r2SCAN gives LiHfPtAl (space group F-43m) a total magnetic moment per atom of 0.00 μB per atom.

PBEsol gives NiRu3Rh2 (space group P-62m) an enthalpy of formation of 0.08 eV atom⁻¹.

r2SCAN gives AgAuTe4 (space group P2/c) a density ρ of 7.67 g/cm3, a decomposition energy ΔEd (compound minus competing phases) of -27 meV atom⁻¹ and a cohesive energy of 2.64 eV atom⁻¹. Experiment gives AgAuTe4 (P2/c) a density of 8.2 g/cm³ (sylvanite).

PBE gives TiVNi2Ga2 (space group P6_3/mmc) a cell volume per atom of 13.4 Å3/atom.

r2SCAN0 predicts that Cs2SiF6 (space group P-3m1) has a cell volume per atom of 17.2 Å3/atom. As measured, Cs2SiF6 (Fm-3m) has a volume of 19.52 Å³/atom (diffraction).

r2SCANh gives YSeF (space group P21/m) an enthalpy of formation of -3.26 eV atom⁻¹.

r2SCAN gives LuMgBC2 (space group C2/m) a density ρ of 5.91 g/cm3 and a cohesive energy of 5.82 eV atom⁻¹.

r2SCAN gives MnAl2 (space group I4/mmm) (ISPIN = 1) a density ρ of 4.66 g/cm3, a cohesive energy of 3.53 eV atom⁻¹ and a DOS(EF) of 2.24 per eV per atom.

r2SCAN gives KTcO(PO4) (space group C2/m) (ISPIN = 1) a calculated band gap Eg of 0.49 eV.

r2SCAN gives Li2NdTe2 (space group P-3m1) an enthalpy of formation of -1.33 eV atom⁻¹.

r2SCAN predicts that TaV2C2 (space group Cmcm) has a cell volume per atom of 10.8 Å3/atom.

r2SCAN gives Ti3TaP4 (space group P3m1) a shear modulus of 105 GPa and a Young's modulus of 258 GPa.